K₃Ag₃As₂ [R3̄m] | GGA-PBEsol | mean atomic volume 26.8 Å3/atom; vs experiment: volume 27.64 Å³/atom (diffraction)
ordered TiS₂Br₁.₅Cl₀.₅ [P1] | SevenNet-0+D3(BJ) (machine-learned potential) | mean atomic volume 22.4 Å3/atom
LaIrGe [P4/nmm] | r²SCAN | mean atomic volume 22.2 Å3/atom
ordered AgCuAl₂.₅In₁.₅ [Fmm2] | HISS | mean atomic volume 19.1 Å3/atom
CsK₂Cu₃As₂ [R3̄m], at 8 GPa | r²SCAN | mean atomic volume 21.5 Å3/atom
Ti₃Mg₂ [R3̄m] | r²SCAN | mean atomic volume 18.9 Å3/atom
B1 ZrN, (110) plane strained biaxially by -1.6% | r²SCAN | mean atomic volume 11.8 Å3/atom; vs experiment: unstrained ZrN (Fm-3m): volume 11.99 Å³/atom (diffraction)
InB₃N₄ [P4̄3m], at 3 GPa | PET-OMat-S (machine-learned potential) | mean atomic volume 8.1 Å3/atom